Simulation summary

| formula | symmetry | measured | functional | average volume per atom [A^3/atom] |
|---|---|---|---|---|
| AuIn | No. 225 | - | DFT (r2SCAN) | 22.9 |
| Cr23C6-type Fe23B6 | No. 225 | volume = 10.74 Å³/atom (diffraction) | DFT (r2SCAN) | 10.4 |
| NiHg3 | No. 65 | - | DFT (r2SCAN) | 21.2 |
| PaTaO4F2 | No. 62 | - | r2SCAN+rVV10 | 17.4 |
| L12 MgAl3 | - | - | DFT (r2SCAN) | 17.3 |
| MnFe3Ga2 | C2/c | - | DFT (r2SCAN) | 12.6 |
| CsHf3ZrN5 | No. 160 | - | r2SCAN+rVV10 | 13.7 |
| Tl3YO6 | Ia-3 | - | DFT (r2SCAN) | 15.0 |
| NbFe2 | No. 227 | - | DFT (r2SCAN) | 13.7 |
| Cs3SbS4 | Pnma | volume = 36.21 Å³/atom (298 K, diffraction) | DFT (r2SCAN) | 37.3 |
| La8Ti7IrNb7WO48 | No. 1 | - | r2SCANh | 12.5 |
| SrMg30B42 | No. 189 | - | DFT (r2SCAN) | 12.0 |